DFT results

[PBE] hexagonal Ge6MgMn6 (#191): largest spin moment on one atom = 2.150 μB [observed: ordered moment = 2.02 μB (for Mn, 1.4 K, neutron powder diffraction)]
[PET-MAD-S 1.6 (machine-learned potential)] WSiC2 (R3m): volume = 11 Å³/atom
[PBE] zinc-blende GaAs (F-43m): calculated smallest direct gap = 0.495 eV [observed: band gap = 1.42 eV (sphalerite, 298 K)]
[r2SCAN+D3(BJ)] trigonal GeHg2O5Sn (#156), at 1.5 GPa: change in volume = -3.361 %
[PBE+U] cubic Co3Ni4O12Y (#204): formation energy = -1.4 eV/atom
[PBE] Sc2Te3, sheet: mean distance to the nearest neighbour = 2.888 Å, height between the outermost atoms = 6.898 Å, lattice constant a = 4.147 Å, mean distance from the Sc site to its 6 nearest neighbours = 2.955 Å
[WC] tetragonal Pb3S2Se (#139) (remark: doubtful: the gap is so narrow that the bands may be crossed or inverted): calculated band gap = 0.1 eV
[SevenNet-l3i5 (machine-learned potential)] trigonal CrMnSTe (#156): elastic constant C44 = 30.48 GPa, Poisson's ratio (Hill average) = 0.297, longitudinal speed of sound in a polycrystal = 4.176 km/s, transverse speed of sound in a polycrystal = 2.244 km/s, elastic Debye temperature = 281.0 K
[HSE06@PBE] InGaAl2O6 (R3), -1.5% uniaxial strain along [11-20]: calculated band gap = 4.5 eV
[optB88-vdW] monoclinic Ge2SSe (#6), +3% biaxial strain in the (001) plane: calculated band gap = 1.1 eV [observed: unstrained Ge2SSe (alloy, Pnma): band gap = 1.28 eV (optical absorption)]
[r2SCAN] Sn2PtS4Se2, sheet, -1.6% biaxial strain in its plane: electron affinity = 4.8 eV
[SevenNet-l3i5+D3(BJ) (machine-learned potential)] monoclinic LaO6Sn2Ta (#12): bulk modulus = 91 GPa
[mBJ] KLaZr2O6 (Fm-3m): calculated smallest direct gap = 2.417 eV
[PBEsol] orthorhombic CoMnNi2 (#47): magnetic moment = 1.5 μB/atom
[PBE] rhombohedral Cr3FeO6 (#146), -1% biaxial strain in the (0001) plane: strain normal to the (0001) plane = 1.077 %
[HSE06@PBE] sillimanite (Al2O5Si) (#62), -0.8% biaxial strain in the (100) plane: calculated band gap = 7.2 eV [observed: unstrained Al2O5Si (Pnma): band gap = 9.1 eV (single crystal, XPS valence edge plus core-level electron energy loss onset)]